Computed values

r2SCAN+U predicts that Bi3FeMo2O12 in C2/c (remark: in its own antiferromagnetic order) has a net moment of 0.00 μB per atom. r2SCAN+D4 predicts that orthorhombic CuGeO3 has a volume of 11.8 Å³ per atom. Experimentally, it has a volume of 11.95 Å³/atom (diffraction). AM05 predicts that L12 Pt3Lu has a volume of 16.2 Å³ per atom. Experimentally, Pt3Lu (Pm-3m) has a volume of 16.33 Å³/atom (diffraction). revPBE+D3 gives Al20V2La in Fd-3m a longitudinal speed of sound of 7.51 km/s, a transverse speed of sound of 4.53 km/s and a Debye temperature of 593 K. Measurements on it find a Debye temperature of 510 K (calorimetric, approximate value, specific heat). r2SCAN0 gives HgTlCl3 in Pnma a calculated least direct gap of 4.87 eV. Experiment gives it a band gap of 2.74 eV (single crystal, 292 K, optical absorption edge). r2SCAN+rVV10, corrected for spin-orbit coupling gives beta-ThSi2 an energy of formation of -0.65 eV per atom. As measured, it has a formation enthalpy of -174.1 kJ/mol (hexagonal, 298 K). HSEsol predicts that InAs has a bulk modulus of 63 GPa. Experiment gives InAs (F-43m) a bulk modulus of 59.2 GPa (4-coordinated). r2SCAN0 gives paratellurite (TeO2) (on the r2SCAN structure) a calculated band gap of 5.15 eV. As measured, it has an optical gap of 3.75 eV (α). HSE06 hybrid DFT predicts that Lu5Si3 in P63/mcm has an energy of formation of -0.75 eV per atom. revPBE gives NaCrSi2O6 in C2/c (remark: in its own antiferromagnetic order) a net moment of 0.00 μB per atom. AM05 predicts that V2C in Pbcn has a volume of 10.6 Å³ per atom. Experimentally, it has a volume of 10.99 Å³/atom (diffraction). r2SCAN with spin-orbit coupling gives hexagonal La2O2S in P-3m1 (on the r2SCAN structure) a calculated band gap of 3.34 eV. HSEsol gives half-Heusler NiDySb (remark: 4f levels left out) a calculated least direct gap of 1.60 eV. mBJ gives ZnGdCsTe3 in Cmcm (on the r2SCAN+rVV10 structure) a calculated least direct gap of 1.06 eV. As measured, it has an optical gap of 2.13 eV (at an unstated temperature, by optical absorption, on a single crystal). vdW-DF-cx predicts that VNa3B6O13 in P212121 has a volume of 10.7 Å³ per atom. When it is measured, the volume is 10.77 Å³/atom (273 K, diffraction). vdW-DF3-opt2 predicts that chalcopyrite AlAgS2 has a lattice constant a of 5.704 Å and a lattice constant c of 10.382 Å. As measured, it has a = 5.707, c = 10.28 Å (chalcopyrite, 298 K). r2SCANh gives TaGa3Ca3Si2O14 in P321 (remark: of the electrons alone, at long wavelengths) a refractive index of 1.78 and a birefringence of 0.0613. CAM-B3LYP gives Sn2ZnSr2OS6 in P-421m (on the r2SCAN structure) a calculated least direct gap of 5.90 eV. In the lab, Sn2ZnSr2OS6 (P-421m) shows a band gap of 3.52 eV (tetragonal). revPBE predicts that Sn2Mn in I4/mcm has a lattice constant a of 6.747 Å and a lattice constant c of 5.475 Å. As measured, Sn2Mn (I4/mcm) has a = 6.659, c = 5.447 Å (C16). revPBE predicts that daubréelite (Cr2FeS4) has a lattice constant a of 9.998 Å. Experiment gives Cr2FeS4 (Fd-3m) a = 9.998 Å (spinel). r2SCAN meta-GGA predicts that Ga2MgS4 in C2/c (on the r2SCAN+D4 structure) (remark: of the electrons alone, at long wavelengths) has a refractive index of 2.28 and a birefringence of 0.0672. r2SCAN meta-GGA gives HT-CoLiO2 a bulk modulus of 168 GPa. In the lab, it shows a bulk modulus of 149 GPa. BLYP predicts that NaCl-type SmS (4f electrons in the valence) has a net moment of 2.96 μB per atom. HSE06 hybrid DFT predicts that rock-salt SrO in Fm-3m has a calculated least direct gap of 4.89 eV. Measurements on it find a smallest direct gap of 5.79 eV (at X, at an unstated temperature, by optical measurements, on a single crystal).